rVV10 predicts that Na2N2C2SO (Pm) has a volume per atom of 16.8 Å^3/atom. PBEsol gives TiNbVBi (I4/mmm) (biaxially strained by +1% in the (100) plane, cell otherwise fixed) (remark: without LO-TO splitting) a top zone-centre optical mode of 244 cm^-1. HSE06 gives SrRhSn (P4/nmm) (+2% uniaxial strain along [110]) a volume per atom of 26.0 Å^3/atom. HSE06 predicts that Ba2AgP (R-3m) has a Debye temperature from elastic constants of 160.7 K. r²SCAN gives Sc3AgZn3Si2 (P-62m) a ρ(300 K) of 24.0 μΩ-cm. r²SCAN gives Au2CuSn (R3m) a basal-plane ρλ of 9.916 10⁻¹⁶ Ω m² and a ρλ along the c-axis of 11.54 10⁻¹⁶ Ω m². PET-MAD-S 1.6 (machine-learned potential) gives BaZnGa2Al (I-4m2) (+1% uniaxial strain along [001]) a wavenumber of the lowest-lying optical phonon at the Brillouin zone centre (negative if imaginary) of 64.57 cm^-1. r²SCAN predicts that Sc2BiGaO (P4/mmm) has a density of 6.538 g/cc, an avg. NN distance rNN of 2.421 Å, an average bond length from Sc to its 2 closest atoms of 2.137 Å and an average bond length from Bi to its 2 closest atoms of 2.673 Å. rVV10 predicts that Nb5Ru (P4/mmm) (+0.8% uniaxial strain along [100]) has a calculated bandgap of 0.00 eV. HSE06+BSE predicts that scheelite-type calcium tungstate (+2.25% [110]/[001] shear strain) has a binding energy of the lowest zero-momentum exciton of 1.495 eV, a lowest dipole-allowed exciton energy of 4.651 eV and an index of refraction n at a wavelength of 589 nm accounting for electron-hole attraction of 2.018. Measurements on unstrained CaWO4 (tetragonal, I41/a) find a refractive index of 1.92 (anisotropic). PBEsol predicts that AuCu (P-6m2) has a bulk modulus B0 of 170 GPa. In experiments on AuCu (alloy, Fm-3m), the bulk modulus is 163 GPa ((C11+2C12)/3 from measured elastic constants). PBEsol predicts that GaAl2N2P (I-4m2) (remark: without LO-TO splitting) has a top zone-centre optical mode of 613 cm^-1. r²SCAN+D3(BJ)-ATM gives Cu3AsS2Se2 (C2) an E_f of -0.26 eV per atom. PBEsol gives MnRh2Al3 (P4/mmm) a density of 7.350 g/cc, an avg. NN distance rNN of 2.549 Å, a unit-cell edge length a of 2.935 Å, a unit-cell edge length c of 8.963 Å and a mean Rh-site bond distance (CN = 8) of 2.566 Å. PET-MAD-S 1.6 (machine-learned potential) gives LuSc2InN4 (P4/mmm) a VRH shear modulus G of 142.3 GPa, an E_VRH of 340.1 GPa, a single-crystal elastic constant C11 of 362.0 GPa, a single-crystal elastic constant C12 of 98.52 GPa, a single-crystal elastic constant C13 of 97.40 GPa and a single-crystal elastic constant C33 of 363.1 GPa. r²SCAN+rVV10 gives AlBN2 (Pm) (ε_[100] = +1%, uniaxial) (remark: without LO-TO splitting) a top zone-centre optical mode of 1423 cm^-1. r²SCAN+D3(BJ) predicts that PdO2 (P63mc) (+1.5% biaxial strain in the (0001) plane) (remark: doubtful: two programs disagree under rev-vdW-DF2) has a c-axis κ_lat at 300 K of 4.590 W/mK. PBEsol predicts that PbCaF4 (I41/amd) has a single-crystal elastic constant C13 of 51.78 GPa, a single-crystal elastic constant C33 of 126.8 GPa, a single-crystal elastic constant C44 of 25.38 GPa, a Voigt-Reuss-Hill Poisson ratio ν_VRH of 0.335, a polycrystalline longitudinal elastic wave velocity vl of 4.501 km s⁻¹ and a S-wave velocity of the polycrystalline material of 2.242 km s⁻¹. OFR2 predicts that GeP (germanium phosphide) (P-3m1) (in the SiP lattice) has a calculated bandgap of 0.00 eV. Experimentally, unstrained GeP (C2/m) has a band gap of 0.9 eV. PET-MAD-S 1.6 (machine-learned potential) predicts that NiSn (P213) has a volume per atom of 16.0 Å^3/atom. In experiments on NiSn (P63/mmc), the volume is 18.18 Å³/atom (diffraction). MACE-MPA-0 (machine-learned potential) predicts that NaBiHf2O6 (Imm2) (ε_[001] = -1%, uniaxial) has a wavenumber of the lowest-lying optical phonon at the Brillouin zone centre (negative if imaginary) of -27.95 cm^-1. HSE06 predicts that CaCuF6 (R-3) (remark: doubtful: the average over energy may be far from the value at the Fermi level itself, and can even change the other way) has a density of electronic states g(E) within roughly 0.2 eV on either side of the Fermi level of 0.615 states/eV per atom. PBEsol gives Ba3SrCu4Sb4 (C2/m) a density of electronic states g(E) within roughly 0.4 eV on either side of the Fermi level of 0.230 states/eV per atom, a highest zone-center phonon frequency of the computed cell of 181.7 cm^-1 and an alloy formation enthalpy from the P63/mmc parent compounds BaCuSb and SrCuSb of 3.761 meV/atom. PBEsol gives NaAgPtCl6 (P312) (remark: without LO-TO splitting) a top zone-centre optical mode of 334 cm^-1. r²SCAN predicts that wurtzite ZnS (P63mc) (+2.25% shear strain between [0001] and [11-20]) has a calculated direct band gap of 2.766 eV. Experimentally, unstrained ZnS (2H, P63mc) has a band gap of 3.91 eV (2 K, gap at Gamma). r²SCAN gives wurtzite zinc selenide (ε_[11-20] = +0.5%, uniaxial) a unit-cell edge length a of 3.998 Å, a unit-cell edge length c of 6.566 Å, a density of 5.256 g/cc, an avg. NN distance rNN of 2.453 Å, a distance from zinc to the closest atom in its first coordination shell of 2.453 Å and a distance from Zn to its farthest first-shell neighbor of 2.458 Å. Experimentally, unstrained ZnSe (P63mc) has a = 4.003, c = 6.54 Å (single crystal). Experimentally, unstrained ZnSe (wurtzite, P63mc) has a density of 5.266 g/cm³. AM05 predicts that PtNi3O6 (R3) (+1% isotropic strain within the (0001) plane) has a largest on-site spin moment of 1.245 μB. r²SCAN predicts that LiCd2AlO4 (I-42m) has a wavenumber of the lowest-lying optical phonon at the Brillouin zone centre (negative if imaginary) of 113.3 cm^-1, a one-third of the trace of the high-frequency dielectric tensor of 3.674 and a polarization-averaged long-wavelength refractive index of 1.917. r²SCAN predicts that AlGa2SbO7 (Cm) has a volume per atom of 11.9 Å^3/atom. PBEsol gives La2IrAg (P21/m) a volume per atom of 25.6 Å^3/atom. HSE06+BSE gives Cl (R-3m) a binding energy of the lowest zero-momentum exciton of 3.026 eV and a lowest dipole-allowed exciton energy of 2.782 eV. r²SCAN gives RbAuC2 (P42/mmc) a one-third of the trace of the high-frequency dielectric tensor of 3.770, a polarization-averaged long-wavelength refractive index of 1.942 and a birefringence n∥ − n⊥ relative to the optic axis of -0.401.